{"compound": "CoNiSn₈", "space_group": "C222, no. 21", "method": "vdW-DF-cx", "remark": "without LO-TO splitting", "top optical phonon [cm⁻¹]": 198}
{"compound": "ZrPtAs₂Cl₂", "space_group": "P2/m, no. 10", "method": "r²SCAN+D3(BJ)", "volume [Å³ per atom]": 21.8}
{"compound": "ferroelectric lithium tantalate", "method": "PBE", "volume [Å³ per atom]": 10.9, "lab value": "volume 10.56 Å³/atom (diffraction)"}
{"compound": "In₅Al₂Sb₇", "space_group": "R3m, no. 160", "method": "MACE-MPA-0 (machine-learned potential)", "bulk modulus [GPa]": 42}
{"compound": "Ge2Au2Te5", "space_group": "P-3m1", "system": "on the lattice of Ge2Sc2Te5", "method": "rVV10", "density of states within about 0.2 eV of the Fermi level [states/eV per atom]": 0.622}
{"compound": "LuYO₃", "space_group": "P3m1, no. 156", "method": "BLYP", "mean electron mass [electron masses]": 0.47}
{"compound": "VSi5C6", "space_group": "P-4m2", "system": "+2.25% uniaxial strain along [001], other dimensions held", "method": "PBEsol", "density of states within about 0.4 eV of the Fermi level [states/eV per atom]": 0.218, "uniaxial stress, positive in tension [GPa]": 7.913}
{"compound": "Hf₂Ni₃Si₄", "space_group": "Cmce, no. 64", "system": "(001)-plane biaxial strain: +1%", "method": "PBE", "volume [Å³ per atom]": 13.7}
{"compound": "W₃MoSe₈", "space_group": "P6̄m2, no. 187", "system": "lattice parameters set to W₃MoS₈ values", "method": "PBEsol", "mean electron mass [electron masses]": 0.37}
{"compound": "CrAsPO₇", "space_group": "P2₁, no. 4", "method": "PBE+U", "energy of formation [eV per atom]": -2.08}
{"compound": "YInN₂", "space_group": "C2/m, no. 12", "method": "LDA", "calculated band gap [eV]": 0.37}
{"compound": "BiSbSeTe₂", "space_group": "R3m, no. 160", "system": "+3.6% (0001) biaxial strain, out-of-plane dimension fixed", "method": "PET-OMat-S+D3(BJ) (machine-learned potential)", "lowest optical phonon at the zone centre (negative if imaginary) [cm⁻¹]": 37.44}
{"compound": "AuInCl₄", "space_group": "C2/m, no. 12", "method": "PBE+D3(BJ)", "lattice constant a [Å]": 11.69, "lattice constant b [Å]": 3.799, "lattice constant c [Å]": 7.031, "density [g/cm³]": 4.887, "mean distance to the nearest neighbour [Å]": 2.564, "β of the conventional cell [°]": 99.23}
{"compound": "Cu₂ZnZrS₄", "space_group": "I4̄, no. 82", "method": "r²SCAN+SOC", "calculated smallest direct gap [eV]": 1.536}
{"compound": "BC8 silicon", "system": "(001)-plane biaxial strain: +1.5%", "method": "LDA", "volume [Å³ per atom]": 18.0, "lab value": "unstrained Si (Ia-3): volume 18.26 Å³/atom (diffraction)"}
{"compound": "Pb2ZnSeTe2", "space_group": "P3m1", "system": "at 3 GPa", "method": "PET-OMAD-S (machine-learned potential)", "volume [Å³ per atom]": 26.3}
{"compound": "defect chalcopyrite CdGa2Se4", "space_group": "I-4", "system": "+2% biaxial strain in the (110) plane, other dimensions held", "method": "PBEsol", "hole mass (harmonic mean over directions) [m_e]": 0.290, "energy relative to the unstrained cell [meV/atom]": 4.830, "mean in-plane stress, positive in tension [GPa]": 1.647}
{"compound": "Y2TaNbO8", "space_group": "C2", "system": "+1.5% uniaxial strain along [001]", "method": "HSE06", "calculated smallest direct gap [eV]": 5.495}
{"compound": "Ta2GeTe", "space_group": "Imm2", "system": "+1.5% biaxial strain in the (010) plane", "method": "TPSS", "calculated band gap [eV]": 0.00}
{"compound": "BiSbSe₃", "system": "2D sheet, -2% uniaxial strain along the shortest lattice vector", "method": "PBE", "calculated band gap [eV]": 0.66}
{"compound": "zinc germanium nitride", "space_group": "P6̄m2, no. 187", "system": "lattice parameters set to ZnSiN₂ values", "method": "PBE+D3(BJ)", "density of states within about 0.2 eV of the Fermi level [states/eV per atom]": 0.273, "mean Fermi velocity [10⁵ m/s]": 4.286}
{"compound": "CuIn3", "space_group": "Pm-3m", "method": "optB88-vdW", "density of states within about 0.2 eV of the Fermi level [states/eV per atom]": 0.429, "mean Fermi velocity [10⁵ m/s]": 13.16}
{"compound": "Pb₂NbSnO₆", "space_group": "I4mm, no. 107", "method": "PBEsol", "density [g/cm³]": 8.044, "mean distance to the nearest neighbour [Å]": 2.071, "lattice constant a [Å]": 5.590, "lattice constant c [Å]": 9.540, "mean distance from the Nb site to its 6 nearest neighbours [Å]": 2.030}
{"compound": "CoNiPAs", "space_group": "Pmm2, no. 25", "system": "under 16 GPa pressure", "method": "r²SCAN", "volume [Å³ per atom]": 11.9}
{"compound": "TiAlCu₂", "space_group": "P4mm, no. 99", "system": "lattice parameters set to TiCoCu₂ values", "method": "PBEsol", "density of states within about 0.2 eV of the Fermi level [states/eV per atom]": 0.534, "mean Fermi velocity [10⁵ m/s]": 3.510, "Drude plasma energy (mean over directions) [eV]": 4.143, "Drude plasma energy (in the basal plane) [eV]": 4.285, "Drude plasma energy (along c) [eV]": 3.843, "resistivity times mean free path, ρλ (mean over directions) [10⁻¹⁶ Ω m²]": 11.63}
{"compound": "Ti₄CN₃", "space_group": "Cmmm, no. 65", "system": "(100)-plane biaxial strain: -1%", "method": "SevenNet-l3i5 (machine-learned potential)", "volume [Å³ per atom]": 9.6}
{"compound": "Si₃GeSn₂", "space_group": "I4̄m2, no. 119", "method": "PBE", "lowest optical phonon at the zone centre (negative if imaginary) [cm⁻¹]": 64.71}
{"compound": "Sn₂Si₆C₇Ge", "space_group": "P3m1, no. 156", "system": "(0001)-plane biaxial strain: -2%", "method": "PBEsol", "strain normal to the (0001) plane [%]": 7.101}
{"compound": "zinc(II) oxide", "space_group": "F4̄3m, no. 216", "method": "HSE06@PBE", "calculated smallest direct gap [eV]": 2.398, "lab value": "band gap 3.27 eV (zinc blende)"}
{"compound": "indium(I) iodide", "space_group": "Cmcm, no. 63", "system": "uniaxially strained by -1.6% along [010]", "method": "rev-vdW-DF2", "remark": "doubtful", "hole mass (harmonic mean over directions) [m_e]": 0.265}
{"compound": "Y2ScAlN4", "space_group": "Pmm2", "method": "PBE", "calculated band gap [eV]": 0.78}
{"compound": "Li₅AgO₂S", "space_group": "P4/mmm, no. 123", "system": "uniaxially strained by +1.5% along [100], zero transverse strain", "method": "MACE-MPA-0 (machine-learned potential)", "energy relative to the unstrained cell [meV/atom]": 0.891, "uniaxial stress, positive in tension [GPa]": 1.350}